First-principles data

We ran DFT-PBE on Ca$_2$ZrTiO$_6$ in No. 123 (remark: doubtful) and found that its directional harmonic mean hole mass ⟨1/m$_h$*⟩⁻¹ is 1.332 mₑ.

As measured, C (diamond, Fd-3m) has a hole mass of 1.1 m_e (single crystal, effective mass from Hall data, natural p-type, Hall measurements). We ran DFT-PBEsol on hexagonal diamond (carbon) (-1% biaxial strain in the (0001) plane) and found that its directional harmonic mean hole mass ⟨1/m$_h$*⟩⁻¹ is 0.448 mₑ, its strain energy E$_s$ is 4.560 meV atom⁻¹ and its half-trace of the in-plane stress tensor (compression negative) is -14.12 GPa.

Measurements on unstrained SiC (α, hexagonal, P63mc) find a hole mass of 1 m_e. When 15R-SiC in R3m (+1.5% biaxial strain in the (0001) plane) is calculated with BLYP, the directional harmonic mean hole mass ⟨1/m$_h$*⟩⁻¹ is 0.524 mₑ.

As measured, unstrained CuAlO2 (delafossite 3R, R-3m) has a hole mass of 0.9 m_e (single crystal, in the basal plane, 300 K, ARPES). We ran DFT-PBEsol on beta-copper aluminum oxide (+3% biaxial strain in the (010) plane) (remark: doubtful) and found that its directional harmonic mean hole mass ⟨1/m$_h$*⟩⁻¹ is 8.117 mₑ.

When Mg$_4$Zn$_3$O$_7$ in No. 8 (+1.5% uniaxial strain along [001]) is calculated with DFT-PBEsol (remark: doubtful), the directional harmonic mean hole mass ⟨1/m$_h$*⟩⁻¹ is 1.415 mₑ.

We ran DFT-PBE on ZnGeN$_2$ (zinc germanium nitride) in No. 166 and found that its directional harmonic mean hole mass ⟨1/m$_h$*⟩⁻¹ is 0.635 mₑ.

We ran DFT-r2SCAN on Zn$_2$TeSe in No. 156 and found that its directional harmonic mean hole mass ⟨1/m$_h$*⟩⁻¹ is 0.288 mₑ.

We ran DFT-r2SCAN on HfNiSi in F-43m (-3% biaxial strain in the (001) plane) and found that its directional harmonic mean hole mass ⟨1/m$_h$*⟩⁻¹ is 0.581 mₑ.

When Cr$_2$GeO$_4$F$_2$ in No. 62 (on the lattice of V2GeO4F2) is calculated with DFT-PBEsol (remark: doubtful), the directional harmonic mean hole mass ⟨1/m$_h$*⟩⁻¹ is 5.030 mₑ.

When CdZn$_3$S$_2$Se$_2$ in No. 35 (+0.8% biaxial strain in the (100) plane) is calculated with PBEsol+D3, the directional harmonic mean hole mass ⟨1/m$_h$*⟩⁻¹ is 0.301 mₑ, the strain energy E$_s$ is 1.035 meV atom⁻¹ and the half-trace of the in-plane stress tensor (compression negative) is 0.944 GPa.

We ran DFT (LDA) on Hg$_2$BrI in No. 107 and found that its directional harmonic mean hole mass ⟨1/m$_h$*⟩⁻¹ is 0.604 mₑ.

When In$_2$Ga$_3$Al$_3$N$_8$ in No. 8 (+1% uniaxial strain along [001]) is calculated with DFT-PBE (remark: doubtful: the differences between the cells may be largely numerical noise or rounding), the directional harmonic mean hole mass ⟨1/m$_h$*⟩⁻¹ is 0.518 mₑ.

When Li$_6$O$_2$ClBr in No. 123 (-2% biaxial strain in the (001) plane) is calculated with DFT (LDA), the directional harmonic mean hole mass ⟨1/m$_h$*⟩⁻¹ is 1.010 mₑ, the strain energy E$_s$ is 3.596 meV atom⁻¹ and the half-trace of the in-plane stress tensor (compression negative) is -2.677 GPa.

We ran DFT-PBEsol on AgAuSc2O4 in P-6m2 and found that its directional harmonic mean hole mass ⟨1/m$_h$*⟩⁻¹ is 0.539 mₑ, its Voigt–Reuss–Hill shear modulus is 41.73 GPa, its VRH Young's modulus is 114.1 GPa, its elastic tensor component C$_{11}$ is 210.9 GPa and its elastic tensor component C$_{12}$ is 72.41 GPa.

When HfZrO$_4$ (HZO) in No. 115 is calculated with vdW-DF (remark: doubtful), the directional harmonic mean hole mass ⟨1/m$_h$*⟩⁻¹ is 1.206 mₑ.

We ran DFT-PBEsol on LiTaN$_2$ in No. 166 and found that its directional harmonic mean hole mass ⟨1/m$_h$*⟩⁻¹ is 0.349 mₑ.